1. Ga2AlAs3 in I-4m2, [100] axis strained uniaxially by +2.25%: PBE0 calculated VBM–CBM gap 2.08 eV
2. InCl in Fm-3m: PBE+SOC calculated VBM–CBM gap 1.41 eV
3. zinc-blende AlAs in F-43m, +1% uniaxial strain along [111], other dimensions held: HSE06@PBE calculated VBM–CBM gap 2.08 eV; vs experiment: unstrained AlAs (cubic, F-43m): band gap 2.16 eV (indirect)
4. Ti2MoCN2 in I4/mmm: DFT-PBEsol calculated VBM–CBM gap 0.00 eV
5. FeAg3 in Pm-3m: DFT-PBEsol (remark: not the ground state) calculated VBM–CBM gap 0.00 eV
6. cassiterite (stannic oxide), pressure: 3 GPa: DFT-PBE calculated VBM–CBM gap 1.13 eV; vs experiment: SnO2 (tetragonal, P42/mnm) at ambient pressure: band gap 3.6 eV
7. alpha-diplatinum silicide, +1% (001) biaxial strain: DFT-r2SCAN calculated VBM–CBM gap 0.00 eV
8. 2H-carborundum, -0.8% (11-20) biaxial strain: GW (G0W0 from PBEsol) calculated VBM–CBM gap 3.11 eV; vs experiment: unstrained SiC (2H, P63mc): band gap 3.2 eV
9. TiNbC2 in P-3m1: DFT-PBE calculated VBM–CBM gap 0.00 eV
10. SrMg2Bi2 in P-3m1: PBEsol+D3(BJ) calculated VBM–CBM gap 0.60 eV
11. AlBN2 in Pmc21: TASK calculated VBM–CBM gap 5.41 eV
12. 1T-SnSSe, +3% (0001) biaxial strain: GW (G0W0 from PBE) calculated VBM–CBM gap 0.89 eV; vs experiment: SnSSe (alloy, P-3m1): band gap 1.59 eV (nanostructure, diffuse reflectance)
13. cubic caesium cadmium chloride: GW (G0W0 from PBE) calculated VBM–CBM gap 3.45 eV; vs experiment: CsCdCl3 (P63/mmc): optical gap 4.75 eV (optical absorption)
14. Al2PAs in P-4m2, (001) biaxial strain, ε_∥ = +4.5%, ε_⊥ = 0: GW (G0W0 from PBEsol) calculated VBM–CBM gap 1.87 eV
15. RhS2 (rhodium disulphide) in P42/mnm: vdW-DF-cx calculated VBM–CBM gap 0.00 eV
16. AgCuSn2 in P-3m1: DFT-PBE calculated VBM–CBM gap 0.00 eV
17. YAlN2 in P3m1: HSE06@PBE calculated VBM–CBM gap 2.89 eV
18. WMoC in P3m1, on the lattice of HfMoC: DFT-r2SCAN calculated VBM–CBM gap 0.00 eV
19. Na2O in Fm-3m: GW (G0W0 from PBE) calculated VBM–CBM gap 3.67 eV
20. perovskite KMgF3 in Pm-3m, at 9 GPa: HSE06@PBE calculated VBM–CBM gap 10.34 eV
21. GaAlAs2 in P3m1, pressure: 2 GPa: PBEsol+D3(BJ) calculated VBM–CBM gap 0.95 eV
22. NbRu2Al in Fm-3m, at 6 GPa: AM05 calculated VBM–CBM gap 0.00 eV
23. cubic Na3SbSe4 in I-43m, +0.5% biaxial strain in the (001) plane: DFT-PBEsol calculated VBM–CBM gap 0.86 eV
24. NaYSe2 in R-3m, -2.4% (0001) biaxial strain: revPBE calculated VBM–CBM gap 1.80 eV
25. fcc Ir in Fm-3m: AM05 calculated VBM–CBM gap 0.00 eV; vs experiment: band gap 0 eV (fcc, a metal, no gap)
26. AlBPSb in P3m1, keeping the GaBPSb lattice: GW (G0W0 from PBEsol) calculated VBM–CBM gap 1.23 eV
27. graphite (carbon) in P63/mmc, +0.5% (0001) biaxial strain: HSE03 calculated VBM–CBM gap 0.00 eV; vs experiment: unstrained C (graphite, P63/mmc): band gap 0.0 eV (0 K)
28. TaTiC in R3m, keeping the ZrTiC lattice: DFT-PBEsol calculated VBM–CBM gap 0.00 eV
29. NbRuSi in F-43m: LDA+SOC calculated VBM–CBM gap 0.00 eV; vs experiment: NbRuSi (TiFeSi type, oI36, Ima2): band gap 0 eV (a metal, no gap)
30. marcasite-type iron diselenide, [001] axis strained uniaxially by +2%: GW (G0W0 from PBE) calculated VBM–CBM gap 0.61 eV; vs experiment: unstrained FeSe2 (Pnnm): band gap 0.9 eV
31. NaInSe2 in R-3m: revPBE calculated VBM–CBM gap 1.16 eV
32. CsLaS2 in R-3m: HSE03 calculated VBM–CBM gap 3.09 eV